Calculated properties

- BiCuOSe (space group P4/nmm): r2SCAN+D4 shear modulus (isotropic average) 36.0 GPa, aggregate Young's modulus 95.3 GPa, isotropic Poisson ratio ν 0.324, single-crystal elastic constant C11 161 GPa, single-crystal elastic constant C12 68.6 GPa, single-crystal elastic constant C13 65.0 GPa [measured: Young's modulus 78.8 GPa (powder, 300 K), Poisson's ratio 0.25 (298 K)]
- In2Te3 (space group Imm2), on the r2SCAN+rVV10 structure: TASK calculated minimum vertical gap between the valence and conduction bands 1.20 eV [measured: In2Te3 (F-43m): smallest direct gap 1.14 eV (298 K)]
- ScAlO3 perovskite (space group Pnma): MS2 formation energy -3.4 eV per atom
- LaCuOTe (space group P4/nmm): rVV10 formation energy -1.9 eV per atom
- hcp Cd (space group P63/mmc): SCAN longitudinal wave velocity v_l 3.14 km/s, speed of sound (shear) 1.69 km/s, Debye temperature θ_D 192 K [measured: longitudinal speed of sound 2.78 km/s (plate (bulk) velocity), transverse speed of sound 1500 m/s (from measured elastic properties), Debye temperature 168 K (calorimetric, heat capacity Debye fit)]
- RbAuI3 (space group C2/m), on the r2SCAN+rVV10 structure: DFT-HSE06 calculated electronic band gap 0.8 eV [measured: band gap 1.11 eV (distorted double perovskite, monoclinic, powder absorption spectroscopy)]
- NaCl-type SrO: HSE06+D3 (remark: of the electrons alone, at long wavelengths) real part of the refractive index 1.84, birefringence δ 0.000 [measured: refractive index 1.88 (rock-salt, at 535 nm)]
- rocksalt SmTe (space group Fm-3m), 4f electrons in the valence, on the r2SCAN+U structure: DFT-HSE06 calculated electronic band gap 0.8 eV [measured: band gap 0.63 eV (cubic, 4f-5d transition)]